Calculated properties

formula & symmetry & case & method & remark & result & experiment \\
\hline
NbPtZn & P$\bar{6}$m2, No. 187 & - & GAM & - & formation energy -0.33 eV/atom & - \\
cubic perovskite strontium ferrate(IV) & - & (110) plane strained biaxially by -1.5% & rVV10 & - & calculated band gap 0.00 eV & SrFeO3 (Pm-3m): band gap = 0.0 eV (film, ellipsometry) \\
1T-platinum ditelluride & - & - & r²SCAN & - & density of states within about 0.4 eV of the Fermi level 0.365 states/eV per atom; shear modulus (Hill average) 26.58 GPa; Young's modulus (Hill average) 65.48 GPa; elastic constant C11 151.5 GPa; elastic constant C12 49.69 GPa; elastic constant C13 23.69 GPa & - \\
Ru$_5$GeSi$_4$ & P4/mmm, No. 123 & - & GGA-PBEsol & - & formation energy -0.63 eV/atom & - \\
CuAgZnGeS$_4$ & I$\bar{4}$, No. 82 & keeping the CuAgZnSnS$_4$ lattice & r²SCAN & - & lowest optical phonon at the zone centre (negative if imaginary) 59.18 cm⁻¹ & - \\
dihafnium sulfide (Hf$_2$S) & P6$_3$/mmc, No. 194 & +1.2% uniaxial strain parallel to [11$\bar{2}$0] & LDA & doubtful & density of states within about 0.2 eV of the Fermi level 0.435 states/eV per atom & - \\
Pb3GeO6 & R-3 & - & r²SCAN & - & volume 13.2 Å³/atom & - \\
Mg2ScTaO6 & R3 & - & MACE-MPA-0 (machine-learned potential) & - & lowest optical phonon at the zone centre (negative if imaginary) 185.2 cm⁻¹ & - \\
Mo$_2$InGaO$_6$ & Pm, No. 6 & - & GGA-PBEsol & - & net magnetic moment 0.37 μB/atom & - \\
GeC & R3m & - & PET-OMat-S (machine-learned potential) & - & volume 12.2 Å³/atom & - \\
Li$_3$InAl$_2$S$_6$ & I$\bar{4}$, No. 82 & - & GGA-PBEsol & - & hole mass (harmonic mean over directions) 0.772 m_e; shear modulus (Hill average) 19.41 GPa; Young's modulus (Hill average) 50.86 GPa; elastic constant C11 61.02 GPa; elastic constant C12 30.87 GPa & - \\
La2HfZrGe2 & Immm & - & r²SCAN+D3(BJ)-ATM+SOC & - & density of states within about 0.2 eV of the Fermi level 1.202 states/eV per atom & - \\